Within rev-vdW-DF2, LiSbS2 (Cm) is found to have a magnetization M of 0.00 Bohr magnetons per atom.

Within r²SCAN, cubic PtRuHf₂ (Fm3̄m) is found to have a magnetization M of 0.05 Bohr magnetons per atom.

Within r²SCAN, orthorhombic barium azide (Fddd) is found to have a magnetization M of 0.00 Bohr magnetons per atom.

trigonal CuHfLiP₂ (P3m1) was studied in r²SCAN, where its magnetization M equals 0.00 Bohr magnetons per atom.

LiMg2Ge (Fm-3m) was studied in r²SCAN, where its magnetization M equals 0.00 Bohr magnetons per atom.

tetragonal VTaCu₆S₈ (P4̄m2) was studied in r²SCAN, where its magnetization M equals 0.00 Bohr magnetons per atom.

Within PBE, cubic BeLi₂Si (F4̄3m) is found to have a magnetization M of 0.00 Bohr magnetons per atom.

monoclinic Be₄Rb₂SiAs₂ (P2/m) was studied in r2SCAN+rVV10, where its magnetization M equals 0.00 Bohr magnetons per atom.

Mn4Pt3ThO12 (Im-3) was studied in r²SCAN, where its magnetization M equals 0.70 Bohr magnetons per atom.

delafossite cuprous ferrite (R3̄m) was studied in PBE+U, where its magnetization M equals 0.00 Bohr magnetons per atom. In experiments on it, the saturation moment per atom is 1.25 μB (delafossite, rhombohedral, powder, in a saturating field, 8 K, pulsed-field magnetization).

Within PBE, monoclinic VFe₂AgO₆ (C2) is found to have a magnetization M of 0.00 Bohr magnetons per atom.

orthorhombic HgRb₂Se₂ (Ibam) was studied in PBE, where its magnetization M equals 0.00 Bohr magnetons per atom.

rhombohedral copper monosulfide (R3m) was studied in PBE, where its magnetization M equals 0.00 Bohr magnetons per atom.

orthorhombic NaKP₃ (Fmmm) was studied in r2SCAN+rVV10, where its magnetization M equals 0.00 Bohr magnetons per atom.

PSI3 (P21/m) was studied in r2SCAN+rVV10, where its magnetization M equals 0.00 Bohr magnetons per atom.

triclinic S₂OF₆C (P1) was studied in r2SCAN+D4, where its magnetization M equals 0.00 Bohr magnetons per atom.

Within r²SCAN, orthorhombic IrLiB (Pnma) is found to have a magnetization M of 0.00 Bohr magnetons per atom.

Within r2SCAN+U, AgNiPdF5 (Pm) is found to have a magnetization M of 0.00 Bohr magnetons per atom.

cubic Li₃NaCl₄ (P4̄3m) was studied in PBE, where its magnetization M equals 0.00 Bohr magnetons per atom.

LaPdBi (P63/mmc) was studied in r2SCAN+rVV10, where its magnetization M equals 0.00 Bohr magnetons per atom.

Within r2SCAN+rVV10, tetragonal Bi₃O₂S₂Cl (I4mm) is found to have a magnetization M of 0.00 Bohr magnetons per atom.

tetragonal ScAcSb (I4/mmm) was studied in r2SCAN+rVV10, where its magnetization M equals 0.19 Bohr magnetons per atom.

tetragonal Bi₃SrO₄Cl₃ (I4mm) was studied in HSE06+D3, where its magnetization M equals 0.00 Bohr magnetons per atom.

tetragonal VCsOF₃ (P4bm) was studied in r²SCAN, where its magnetization M equals 0.00 Bohr magnetons per atom.